V2MoS5Te [P3m1] / SOGGA / theoretical band gap Eg 0.0 eV
ZrIrBi [F-43m] / DD-RSH-CAM / theoretical band gap Eg 0.9 eV
Sc3N2 [R-3m] / HSE / theoretical band gap Eg 0.0 eV
BaCu2HfS4 [I222], uniaxially strained by +1.2% along [100] / GLLB-SC / theoretical band gap Eg 3.0 eV
Hg3SSeTe [Imm2] / sX-LDA / theoretical band gap Eg 0.0 eV
IrPd3Zn4 [P4/mmm] / BLYP / theoretical band gap Eg 0.0 eV
zinc metavanadate [Amm2] / r²SCAN / theoretical band gap Eg 1.9 eV [expt.: ZnV2O6 (C2/m): band gap 2.09 eV (powder, diffuse reflectance)]
CaCu4As2 [R-3m], +6.75% [0001]/[1-100] shear strain / r2SCAN+SOC / theoretical band gap Eg 0.0 eV
MgHgZn2O4 [P3m1] / HSE03 / theoretical band gap Eg 0.8 eV
Al4AsSb3 [R3m], on the lattice of Ga4AsSb3 / HSE / theoretical band gap Eg 1.1 eV
Hf2SiS6 [P-31m] / PBE0 / theoretical band gap Eg 1.8 eV
RbLi2YCl6 [R-3], +5.4% shear strain between [0001] and [1-100] / HSE / theoretical band gap Eg 6.7 eV
Ga2SiSe [I-42d] / DD-RSH-CAM / theoretical band gap Eg 1.8 eV
AgCuMgSnTe4 [I-4], uniaxially strained by -2% along [001] / HSE / theoretical band gap Eg 0.9 eV
WMo2S5Te [P3m1], biaxially strained by +1% in the (0001) plane / LDA / theoretical band gap Eg 0.0 eV
Ti3Te [Pm-3n] / HSE12s / theoretical band gap Eg 0.0 eV
PbHg2S3 [Cc] / HSE (remark: doubtful: it relaxed to a cell whose proportions differ from the given one's by over 8%) / theoretical band gap Eg 2.0 eV
AuCu [C2/m] / HSEsol / theoretical band gap Eg 0.0 eV
YRu2Cu2C [P4/mmm], cell parameters taken from YRu2Zn2C / HSE / theoretical band gap Eg 0.0 eV
hexagonal zinc telluride [P63mc], +2.4% [11-20]/[0001] shear strain / r²SCAN / theoretical band gap Eg 1.8 eV [expt.: ZnTe (P63mc): band gap 2.3 eV (nanostructure, micro-photoluminescence of single nanowires at room temperature)]
SnGeSi6 [P-42m], biaxially strained by -2.4% in the (001) plane / HSE / theoretical band gap Eg 0.4 eV
AlIn3P2AsSb [P1], uniaxially strained by -1% along [010] / TASK / theoretical band gap Eg 1.6 eV
MoRh3Zn2 [P4/mmm] / PBEsol+DMFT / theoretical band gap Eg 0.0 eV
cubic ceria, +1.5% [001]/[110] shear strain / HSE / theoretical band gap Eg 3.5 eV [expt.: unstrained CeO2 (Fm-3m): band gap 3.2 eV (approximate value)]